Simulation summary

formula	symmetry	system	observed	theory	remark	magnetization M [Bohr magnetons per atom]
CoHfF6	Fm-3m	-	-	GGA-PBEsol	-	0.38
Co3O8Zn2	P63mc, no. 186	+1% biaxial strain in the (0001) plane	-	r²SCAN	-	0.23
Co2PdPtCu4	P4mm	-	-	LDA (VWN)	-	0.48
Al13Mn2Nb3	Cmmm, no. 65	-	-	GGA-PBE	-	0.21
CoHfLa2O6	P4/mmm, no. 123	-	-	SCAN	doubtful	0.10
NiO	R-3m, no. 166	-	-	optB88-vdW+U	-	0.00
Ca2SbVO6	I4/m	-	-	GGA-PBEsol	-	0.20
NiPd	Pmmn, no. 59	spins alternating (110) planes	-	revPBE	-	0.00
Co3Fe4Ni	Cmmm, no. 65	-0.5% biaxial strain in the (001) plane	-	DFT-LDA	-	2.00
Ba2O6RuTi	P4/mmm, no. 123	on the lattice of Sr2TiRuO6	-	GGA-PBE	doubtful	0.05
CoLi2MnO3	P212121, no. 19	-	-	r²SCAN	-	0.29
VMoTe4	P-6m2	on the lattice of WMoTe4	-	rev-vdW-DF2	-	0.15
TiCrB	P-62m	-	-	GGA-PBE	-	0.25
Mn2SeTe	P-6m2, no. 187	+1% biaxial strain in the (11-20) plane	-	r²SCAN	-	0.00
Co5NiTi4	P4/mmm, no. 123	-	-	optB88-vdW	-	0.04
L10 FePd	P4/mmm	-	FePd (alloy, Fm-3m): saturation moment per atom 1.685 μB (magnetic induction)	GGA-PBE	-	1.67